{"formula": "SnSSe", "sg": "C2/m", "case": "sheet, 2 layers", "xc": "rev-vdW-DF2", "ionization energy [eV]": 6.25}
{"formula": "GeBi₂Te₄", "sg": "R3m", "case": "atomically thin sheet, 1 monolayer", "xc": "rVV10", "remark": "doubtful", "ionization energy [eV]": 5.43}
{"formula": "perovskite cadmium metastannate(001)", "case": "11.0 Å thin film", "xc": "DFT (PBEsol)", "ionization energy [eV]": 6.67}
{"formula": "WMoO6", "sg": "Amm2", "case": "sheet, 1 layer", "xc": "r2SCAN meta-GGA", "remark": "doubtful", "ionization energy [eV]": 8.91}
{"formula": "ZrTiO4", "sg": "Pmn21", "case": "(100) surface, 7.8 Å film", "xc": "HSE06 hybrid DFT", "ionization energy [eV]": 8.40}
{"formula": "Sn₂SeS₃", "case": "atomically thin sheet", "xc": "DFT-LDA", "ionization energy [eV]": 6.67}
{"formula": "silicon dioxide(100)", "sg": "Pna2₁", "case": "10.2 Å thin film", "xc": "DFT (PBEsol)", "ionization energy [eV]": 6.92, "experiment": "SiO2 (amorphous): ionisation energy 9.4 eV"}
{"formula": "monoclinic zirconium oxide(001)", "sg": "P2₁/c", "case": "10.4 Å thin film", "xc": "RPBE", "ionization energy [eV]": 6.61}
{"formula": "ScCu₂InO₄(010)", "sg": "C2/m", "case": "6.4 Å thin film", "xc": "DFT-LDA", "ionization energy [eV]": 4.91}
{"formula": "Sn₃S₂Te₃Se", "case": "atomically thin sheet", "xc": "DFT (PBEsol)", "remark": "doubtful", "ionization energy [eV]": 5.49}
{"formula": "A-type Y2O3", "sg": "P-3m1", "case": "(0001) surface, 5.8 Å film", "xc": "DFT (PBEsol)", "ionization energy [eV]": 6.41}
{"formula": "BiSb₃Se₂Te₄", "case": "Ti_{Sb} center (site 2 of 3) in a sheet, 1 in every 6 substituted", "xc": "HSEsol", "remark": "doubtful: the step to a band edge, which was taken from another method's bands, may not hold here", "ionization energy [eV]": 4.91}
{"formula": "rutile SnO2", "sg": "P42/mnm", "case": "(100) surface, 7.2 Å film", "xc": "DFT (PBEsol)", "ionization energy [eV]": 8.00, "experiment": "SnO2 (P42/mnm): ionisation energy 7.9 eV"}
{"formula": "HfO2", "sg": "P42/nmc", "case": "(100) surface, 5.3 Å film", "xc": "DFT (PBE)", "ionization energy [eV]": 4.58}
{"formula": "TiO2(B)", "sg": "C2/m", "case": "(001) surface, 19.0 Å film", "xc": "HSE06 hybrid DFT", "ionization energy [eV]": 7.94, "experiment": "TiO2 (P42/mnm): ionisation energy 7.57 eV (single crystal, (001) face, UPS work function plus XPS valence-band edge)"}
{"formula": "antimony(III) sulfide", "sg": "C2/m", "case": "atomically thin sheet, 1 monolayer", "xc": "DFT (PBE)", "ionization energy [eV]": 5.96}